Simulation summary

crystal & symmetry & observed & functional & result \\
\hline
Pt₆AuAs & Fm-3m & - & DFT (LDA) & N(E) within ~0.2 eV of EF 0.968 states/eV per atom \\
PdGeTe & F-43m & - & r2SCAN-L & N(E) within ~0.2 eV of EF 0.180 states/eV per atom; mean Fermi velocity ⟨vF⟩ 5.182 10⁵ m/s \\
KGeAs & R3m & - & DFT-PBEsol & elastic modulus C13 15.20 GPa; elastic modulus C33 61.31 GPa; elastic modulus C44 19.48 GPa; Poisson's ratio from the Hill-averaged bulk and shear moduli 0.227; polycrystalline longitudinal sound velocity 4.107 km s⁻¹; transverse elastic wave velocity in the polycrystal 2.441 km s⁻¹ \\
AlB₃As₄ & R3m & - & GFN1-xTB (tight binding) & volume per atom 15.0 A^3/atom \\
CuAu-type In₀.₅Ga₀.₅P & - & In0.5Ga0.5P (alloy, F-43m): band gap 1.9 eV (295 K) & DD-RSH-CAM & calculated minimum direct energy gap 1.691 eV \\
Cu₂GeS₂Te & Cm & - & r2SCAN+D3(BJ) & volume per atom 20.5 A^3/atom \\
TeSe3O12 & P2 & - & DFT-r2SCAN & density 5.235 g/cm3; nearest-neighbor distance averaged over all atoms 1.804 Å; cell length a 4.605 Å; lattice constant b 7.968 Å; c-axis length 4.812 Å; β angle of the conventional unit cell 91.31 ° \\
Mo3W2Ru & P4/mmm & - & TPSS & N(E) within ~0.2 eV of EF 0.967 states/eV per atom \\